Simulation summary

Formula  Space group  System  Theory  Result  experimental value
Zr6CoSn2  P-62m  -  r2SCAN  phonon-limited resistivity at 300 K along the most conductive direction (r2SCAN) 29.30 μΩ·cm  -
CsICl2  R-3m  -  r2SCAN+rVV10  calculated Kane parameter Ep for the transition across the lowest direct bandgap 0.02 eV  -
MgZnO2  P-6m2  -  a calculation of effective masses (r2SCAN on HSE06's structure, without spin-orbit coupling)  average effective mass of holes with the r²SCAN functional 1.07 m_0; conduction-band density of states effective mass 0.28 m_0; m*e along the lightest axis 0.28 m_0; effective electron mass mn* in the direction of largest mass 0.29 m_0; energy separation to the next conduction band at the CBM 5.00 eV; valence-band DOS effective mass 2.46 m_0  -
K3TlO2  Iba2  -  BEEF-vdW  net magnetic moment μ 0.0 μB/atom  -
orthorhombic GeS  -  -  r2SCAN  ΔEf -0.3 eV per atom  formation enthalpy -69 kJ/mol (298 K)
TlI5  Immm  -  r2SCAN+rVV10  net magnetic moment μ 0.0 μB/atom  -
Cd2ZnTe3  Imm2  -  DD-r2SCANH with spin-orbit coupling  calculated bandgap 1.7 eV  -
RbTlSe  Pnma  -  HSE06  calculated smallest direct gap 2.13 eV  -
KPd2Se3  R-3m  -  r2SCAN  calculated Kane parameter Ep for the transition across the lowest direct bandgap 0.48 eV  -
LiCa2Pt  Fm-3m  -  r2SCAN  calculated density 5.12 g cm⁻³; energy above the convex hull of competing phases 83 meV/atom; energy of cohesion 3.40 eV per atom; DOS(EF) 0.66 per eV per atom  -
LiAs3O4Cl2  Cc  -  r2SCAN+rVV10  ΔEf -1.4 eV per atom  -
RbBa2LuSi2O8  C2/c  -  r2SCAN  net magnetic moment μ 0.0 μB/atom  -
Cs2Hf(BO3)2  R-3m  -  r2SCAN+rVV10  static relative permittivity 8  -
LiBe2BS4  Pmn21  -  a switching path (energies and Berry phases in PBEsol)  theoretical polarization switching field 63.8 MV/cm  -
hexagonal Rb3Sb  P6_3/mmc  -  self-consistent phonons (a learned potential corrected by r2SCAN+rVV10, on DFT's structure as the potential relaxed it when warm)  anharmonicity measure σ at 300 K from SCPH with an r2SCAN+rVV10-corrected potential 0.35  -
Li3Cu2In5O10  R-3m  -  r2SCAN  V/N 12 Å³/atom  -
TlCuTe2  I-42d  -  r2SCAN+rVV10  V/N 31 Å³/atom  -
Pb2OSe  P4/nmm  -  r2SCAN+rVV10  ΔEf -0.9 eV per atom  -
MgSiO3  R3c  -  time-dependent LDA  main peak position of the TDDFT energy-loss function 26.0 eV  -
FeIr3  Cmmm  -  r2SCAN  V/N 14 Å³/atom  -
CeY2O4Cl2  I4/mmm  -  HSE06  calculated bandgap 3.8 eV  -
rock salt TlBr  Fm-3m  -  r2SCAN, of the electrons alone  refractive index n 2.125; linear birefringence 0.000  TlBr (Pm-3m): refractive index 2.418 (at 589 nm)
BaMg6P2  P4/mmm  -  a learned potential, on a structure that the potential relaxed and DFT didn't  equilibrium volume V0 from ML force field relaxation only (no DFT relaxation) 22.98 Å³/atom; ΔEf with both energy and relaxation from an ML potential instead of DFT -0.471 eV per atom; ML-potential decomposition energy (negative if stable, structure relaxed by the potential and not by DFT) 152 meV/atom  -
Mg3Sn  I4/mmm  wavelength: 180, thickness: 10  PBE, from the optical spectrum  Drude plasma frequency 6.10 eV  -